First-principles data

We ran DFT (PBE) on Ga3InO6 (space group R3) and found that its θD from elastic constants is 512.1 K.
We ran DFT (PBE) on nickel and found that its θD from elastic constants is 493.2 K. In the lab, Ni (Fm-3m) shows a Debye temperature of 477 K (compiled low-temperature limit).
When trigonal AlGaInN3 (space group No. 156) is calculated with DFT (PBE), the θD from elastic constants is 544.5 K.
We ran MACE-MPA-0 (machine-learned potential) on orthorhombic ZrHfSiGe (space group No. 51) (remark: doubtful) and found that its θD from elastic constants is 267.9 K.
We ran Tersoff (force field) on monoclinic GeSi11 (space group No. 8) and found that its θD from elastic constants is 545.3 K.
We ran DFT (PBE) on tetragonal WHfO4 (space group No. 123) and found that its θD from elastic constants is 478.1 K.
We ran DFT (PBEsol) on tetragonal GeSi3 (space group No. 115) and found that its θD from elastic constants is 520.9 K.
We ran optB88-vdW on trigonal zinc silicon nitride (space group No. 156) and found that its θD from elastic constants is 662.8 K.